Computed values

Q: What does HISS give for stannite Cu2HgSnS4 (-1% uniaxial strain along [110])?
A: The volume is 21.2 Å³/atom.

Task: estimate the DFT (r2SCAN) result for Cs2SnCl5Br (I4mm).
Answer: formation energy -1.76 eV/atom

Task: estimate the DFT (PBEsol) result for La5YMo2O12 (lanthanum yttrium molybdenum oxide) (P1) (remark: not the ground state).
Answer: formation energy -2.96 eV/atom

Q: What does DFT (PBEsol) give for Ba6SSe3Te2 (C2/m)?
A: The hole mass (harmonic mean over directions) is 0.440 m_e, the shear modulus (Hill average) is 21.16 GPa, the Young's modulus (Hill average) is 53.44 GPa, the Poisson's ratio (Hill average) is 0.263, the longitudinal speed of sound in a polycrystal is 3.598 km/s and the transverse speed of sound in a polycrystal is 2.042 km/s.

Q: What does DFT (PBEsol) give for HfPdGeSi (Pmn21) (remark: without LO-TO splitting)?
A: The highest zone-center phonon frequency is 356 cm-1.

Q: What does DFT (r2SCAN) give for CsTlCu2Cl4 (cesium thallium copper chloride) (I222)?
A: The volume is 30.7 Å³/atom.

Task: estimate the PBEsol+DMFT result for intermetallic FeIr2Cd3 (P4/mmm) (remark: not the ground state).
Answer: largest lasting moment of a d shell in the paramagnet 2.674 μB and largest instantaneous moment of a d shell 2.782 μB

Q: What does rSCAN give for half-Heusler HfPtGe?
A: The mean electron effective mass is 0.97 m_e.

Task: estimate the HSE06+BSE result for cubic MnZrF6 (+1% biaxial strain in the (001) plane, other dimensions held).
Answer: binding energy of the lowest direct exciton 1.855 eV and refractive index at 589 nm with excitons 1.437

Q: What does DFT (PBEsol) give for intermetallic TiAl2 (Cmmm) (-3% biaxial strain in the (100) plane)?
A: The volume is 14.9 Å³/atom.
Experimentally, unstrained TiAl2 (Cmmm) has a volume of 16.09 Å³/atom (diffraction).

Q: What does DSH give for Rb2Li2ThO4 (rubidium lithium thorium oxide) (C2/m) (+2.25% biaxial strain in the (010) plane, other dimensions held)?
A: The calculated band gap is 6.57 eV.

Task: estimate the DFT (r2SCAN) result for MgZnO2 (magnesium zinc oxide) (P3m1) (-1% biaxial strain in the (0001) plane).
Answer: energy relative to the unstrained cell 1.734 meV/atom and mean in-plane stress, positive in tension -2.281 GPa